1. BaCa5O6 (C2/m): PBEsol calculated band-gap energy 3.08 eV
2. CsHBr2 (I4/mcm), on the lattice of TlHBr2: SG4 calculated band-gap energy 5.06 eV
3. AgSnSb (silver tin antimonide) (P3m1): WC calculated band-gap energy 0.00 eV
4. Mg<sub>2</sub>Sn<sub>3</sub>O<sub>8</sub> (magnesium tin oxide) (C2/m), at the lattice parameters of Mg<sub>2</sub>Ru<sub>3</sub>O<sub>8</sub>: r²SCAN+D3(BJ)-ATM calculated band-gap energy 3.81 eV
5. Ta<sub>2</sub>Co<sub>4</sub>Si<sub>3</sub>Ge (Amm2), at the lattice parameters of Co<sub>4</sub>V<sub>2</sub>Si<sub>3</sub>Ge: r2SCAN calculated band-gap energy 0.00 eV
6. C<sub>10</sub>H<sub>8</sub>Cl<sub>2</sub>AgI<sub>2</sub>N<sub>2</sub> (P-1), under biaxial strain of -1.2% in the (001) plane: HSE06+D3(BJ) calculated band-gap energy 0.00 eV
7. IrNi<sub>5</sub> intermetallic (P-62m), under biaxial strain of -0.75% in the (0001) plane: HSE06 calculated band-gap energy 0.00 eV
8. CaCrF6 (R-3): HSE06 (remark: doubtful: it relaxed to a cell whose proportions differ from the given one's by over 8%) calculated band-gap energy 3.21 eV
9. Ta5WCr4 (P4/mmm): GAM calculated band-gap energy 0.00 eV
10. TiTaNb<sub>3</sub> intermetallic (Fmm2): LDA calculated band-gap energy 0.00 eV
11. Mn<sub>4</sub>CoPtNi<sub>4</sub> intermetallic (P4/m), under biaxial strain of +1% in the (001) plane: PBEsol (remark: not the ground state) calculated band-gap energy 0.00 eV
12. AlB4N5 (I-4m2), -1.5% biaxial strain in the (100) plane: GFN1-xTB (tight binding) calculated band-gap energy 2.32 eV
13. CSe (Pnma), at 0.5 GPa: r²SCAN+D3(BJ) calculated band-gap energy 2.40 eV
14. ordered HgSe<sub>0.125</sub>Te<sub>0.875</sub> (Pmm2): LDA calculated band-gap energy 0.00 eV
15. ordered Sn<sub>0.25</sub>Ge<sub>0.75</sub>P (Pm): vdW-DF2 calculated band-gap energy 0.00 eV
16. Rb2TeBr2Cl2I2 (C2/m), -4.5% uniaxial strain along [010], other dimensions held: HSE06 calculated band-gap energy 2.37 eV
17. C<sub>16</sub>H<sub>20</sub>S<sub>2</sub> (P-1), at 4 gigapascals: SCC-DFTB+LJ (tight binding) calculated band-gap energy 2.42 eV
18. AuLaSeSO<sub>8</sub> (P3m1): GW (G0W0 from r²SCAN) calculated band-gap energy 4.07 eV
19. Pt<sub>2</sub>Cu<sub>7</sub> intermetallic (Immm): HSEsol calculated band-gap energy 0.00 eV
20. GaS (gallium sulfide) (R-3m): HSE06+D3 calculated band-gap energy 2.59 eV; vs expt.: GaS (3-layer polytype, R-3m): band gap = 2.55 eV (film, room-temperature photoluminescence)
21. TiAlCr<sub>2</sub>N<sub>4</sub> (titanium aluminum chromium nitride) (Pmm2), at 4.5 gigapascals: HSE06 calculated band-gap energy 0.00 eV
22. Ir<sub>2</sub>BaBAs (I4mm), sheared by +3.6% between the [110] and [001] axes: HSE06 calculated band-gap energy 0.00 eV
23. MgPbMo2O8 (I-4): revTPSS calculated band-gap energy 2.25 eV
24. HfZr3Co4Pt4In4 (P-43m): mBEEF calculated band-gap energy 0.00 eV
25. PtCu<sub>6</sub> intermetallic (R-3), at the lattice parameters of NiCu<sub>6</sub>: HISS calculated band-gap energy 0.00 eV
26. Sr<sub>2</sub>Cs<sub>2</sub>STe<sub>2</sub> (C2/m): HSE06 calculated band-gap energy 3.21 eV
27. NbSn<sub>2</sub> intermetallic (Fddd), at 4 gigapascals: LDA calculated band-gap energy 0.00 eV; vs expt.: NbSn2 (Fddd) at ambient pressure: band gap = 0 eV (a metal, no gap)
28. Sr<sub>2</sub>AuZn intermetallic (P2<sub>1</sub>/m), +1.5% biaxial strain in (001), no Poisson relaxation: r2SCAN calculated band-gap energy 0.00 eV
29. HfSnPtTe6 (Cm): vdW-DF3-opt1 (remark: doubtful: the gap is so narrow that the bands may be crossed or inverted) calculated band-gap energy 0.09 eV
30. kesterite Cu<sub>2</sub>ZnGeSe<sub>4</sub>: N12-SX calculated band-gap energy 1.15 eV; vs expt.: band gap = 1.38 eV (powder, diffuse reflectance)
31. AsInO3 (Pnma): HSE06 calculated band-gap energy 3.33 eV
32. orthorhombic GeSe: PBEsol0 calculated band-gap energy 2.07 eV; vs expt.: band gap = 1.13 eV (single crystal, room-temperature absorption)